tetragonal BeCd4Te5 in I-4, wavelength: 867
functional: HSE06 with independent particles, at long wavelengths
long-wavelength refractive index (HSE06-IPA): 2.61
Δn(ω→0) (IPA on HSE06 bands): 0.013

rosiaite-type O6PbSb2, wavelength: 589
functional: HSE06 with independent particles, at long wavelengths
long-wavelength refractive index (HSE06-IPA): 1.94
Δn(ω→0) (IPA on HSE06 bands): 0.007
experiment: refractive index 2.092 (at 589 nm, in the basal plane, immersion in Cargille liquids)

rhombohedral F6NiPd in R-3, wavelength: 589
functional: HSE06 with independent particles, at long wavelengths
long-wavelength refractive index (HSE06-IPA): 1.86
Δn(ω→0) (IPA on HSE06 bands): 0.033

Ba2CdAsP in Cmc21, wavelength: 589
functional: HSE06 with independent particles, at long wavelengths
long-wavelength refractive index (HSE06-IPA): 2.93
Δn(ω→0) (IPA on HSE06 bands): 0.030

KScGe2O6 in C2/c, wavelength: 589
functional: HSE06 with independent particles, at long wavelengths
long-wavelength refractive index (HSE06-IPA): 1.73
Δn(ω→0) (IPA on HSE06 bands): 0.043